DFT results

## InSbSeTe2 (R3m, No. 160), ultrathin sheet, 2 layers
PET-OMat-S+D3(BJ) (machine-learned potential) results
cleaving energy: 0.42 J/m^2

## CsNC (010) (Amm2, No. 38), 11.5 Å film
DFT (PBEsol) results
valence band maximum below the vacuum level: 5.71 eV

## Ba3Zr2O7 (I4/mmm, No. 139), point defect V(O)^× (site 2 of 3), 24-atom cell
DFT (PBEsol) results
remark: doubtful
cell spin magnetic moment: 0.125 Bohr magnetons
maximum site-projected spin moment: 0.005 Bohr magnetons

## Ga3Al2P3As2 (Cm, No. 8), point defect Si(Ga) (next to 4 As), 1 in 9
DFT-LDA results
substitutional energy: 1.43 eV

## TaWS2Se2 (P-6m2, No. 187)
r2SCAN meta-GGA results
remark: doubtful
density of states within about 0.4 eV of the Fermi energy: 0.369 states/eV per atom

## Pd2Au3Ag (010) (C2/m, No. 12), 12.8 Å film
r2SCAN meta-GGA results
computed electronic band gap: 0.00 eV

## aluminum oxide chloride (AlOCl) (Pmmn, No. 59), ultrathin sheet, 3 layers
HSE06@PBE results
computed electronic band gap: 7.30 eV

## W2MoS6 (Cm, No. 8)
optB88-vdW results
remark: doubtful: it includes the strain energy of another functional's geometry
ΔE_f: -1.04 eV atom⁻¹

## Cu2InAlO4 (Pnnm, No. 58), point defect V(Cu)^×, 32-atom cell
DFT (PBE) results
remark: doubtful
cell spin magnetic moment: 0.421 Bohr magnetons
maximum site-projected spin moment: 0.140 Bohr magnetons

## Pd4Au3Ag2In3 (Imm2)
r2SCAN meta-GGA results
remark: doubtful: it includes the strain energy of another functional's geometry
ΔE_f: -0.34 eV atom⁻¹

## potassium hexachlorotungstate(IV) (K2WCl6) (Fm-3m, No. 225)
DFT (PBEsol) results
remark: doubtful: it includes the strain energy of another functional's geometry
ΔE_f: -1.37 eV atom⁻¹
experimental value: formation enthalpy = -1380 kJ/mol (single crystal, 298 K)

## KSbO2 (C2/c), (001) surface, 9.2 Å film
PBE+D3(BJ) results
electron affinity (EA): 2.44 eV

## ferroelectric sodium nitrite (010), 10.8 Å film
r2SCAN meta-GGA results
electron affinity (EA): 4.28 eV

## orthorhombic germanium monosulfide, ultrathin sheet, 2 layers
DFT-LDA results
electron affinity (EA): 3.76 eV
experimental value: GeS (Pnma): electron affinity = 4.11 eV (photoemission ionisation energy minus band gap)

## NbWMo (010) (Fmm2, No. 42), 6.7 Å film
DFT-LDA results
workfunction: 4.94 eV

## Ta4GeC3 (P-43m, No. 215)
r2SCAN meta-GGA results
density of states within about 0.4 eV of the Fermi energy: 0.390 states/eV per atom